Cs1 Na2 Rb1 Se2 (P4mm) was studied in DFT (PBEsol), where its volume equals 31.6 Å³/atom.

Al1 K3 P2 (Ibam) (+0.8% biaxial strain in the (001) plane) was studied in r2SCAN meta-GGA, where its volume equals 29.3 Å³/atom. Experimentally, unstrained Al1 K3 P2 (P-1) has a volume of 29.67 Å³/atom (diffraction).

Se1 Te4 Zn5 (Imm2) was studied in SCAN+rVV10, where its volume equals 26.7 Å³/atom.

LaAuMn2 (R3m) was studied in HSE06 hybrid DFT (remark: not the ground state), where its volume equals 24.1 Å³/atom.

Within DFT (PBEsol), As2 B4 In1 P3 (I-4m2) is found to have a volume of 15.3 Å³/atom.

Within r2SCANh, Li2ZnSiTe4 (I-42m) is found to have a volume of 28.8 Å³/atom.

Within DFT (PBEsol), Ir1 Ru3 (P6_3/mmc) is found to have a volume of 13.5 Å³/atom.

Within OFR2, SrPbLaTaO6 (Cm) is found to have a volume of 15.1 Å³/atom.

Ge1 Si4 (I-4m2) was studied in HSE06 hybrid DFT, where its volume equals 20.6 Å³/atom.

Ca3 Ga1 O1 (Pm-3m) was studied in r2SCAN+rVV10, where its volume equals 21.7 Å³/atom.

Hg4 Mg1 Te5 (R3m) was studied in MS1, where its volume equals 34.5 Å³/atom.

S3 Sn2 Te1 (P-3m1) (+1% biaxial strain in the (0001) plane) was studied in r2SCAN+rVV10+SOC, where its volume equals 26.0 Å³/atom.

Within DFT (PBEsol), LiCa2NS (P4/mmm) is found to have a volume of 17.2 Å³/atom.

Ca1 I6 Mg1 V1 (P312) (+2% biaxial strain in the (0001) plane) was studied in rVV10, where its volume equals 36.6 Å³/atom.

N4 Nb1 V1 Zr2 (Pmm2) was studied in r2SCAN meta-GGA, where its volume equals 10.9 Å³/atom.

GaAl3N2P2 (P3m1) (+1.5% biaxial strain in the (0001) plane) was studied in r2SCAN meta-GGA, where its volume equals 15.7 Å³/atom.

Bi4 Ca1 O8 Sr1 (Cm) was studied in r2SCAN+D3(BJ), where its volume equals 17.4 Å³/atom.

C2 Hf1 Ta1 (R-3m) was studied in r2SCAN+SOC, where its volume equals 11.7 Å³/atom.

Within MACE-MPA-0+D3(BJ) (machine-learned potential), Cd1 Se4 Te1 Zn4 (Imm2) is found to have a volume of 25.0 Å³/atom.

Within r2SCAN meta-GGA, AlScO3 (P21/m) is found to have a volume of 10.7 Å³/atom. Experiment gives AlScO3 (Pnma) a volume of 9.30 Å³/atom (283 K, diffraction).

Within DFT-LDA, TiGe3 (I4/mmm) is found to have a volume of 16.0 Å³/atom.

Within PET-OMAD-S (machine-learned potential), I4 Na2 Pb1 (Cmmm) is found to have a volume of 37.8 Å³/atom.

LuCo2Ge2 (I4/mmm) was studied in BLYP, where its volume equals 16.1 Å³/atom.

Ti3Ni3In2Ga (Amm2) was studied in r2SCAN meta-GGA, where its volume equals 15.1 Å³/atom.